Calculations on RbP (Pnma) with r²SCAN+rVV10 yield an average volume of rubidium atoms by Bader partitioning of 28.6 Å³ and an average volume of phosphorus atoms by Bader partitioning of 30.8 Å³.
Calculations on FrYSe4 (P4/nbm) with r²SCAN+rVV10 yield an effective mass of electrons of 0.50 m0.
Calculations on V4SiC2P (P-6m2) with r²SCAN yield a wavelength at the reflectance minimum of 410 nm and a reflectivity at the dip of 42 %.
In experiments on BaCu2V2O8 (I-42d), the volume is 12.72 Å³/atom (diffraction). Calculations on BaCu2V2O8 (P-1) with r²SCAN yield a mean atomic volume of 13 Å³ per atom.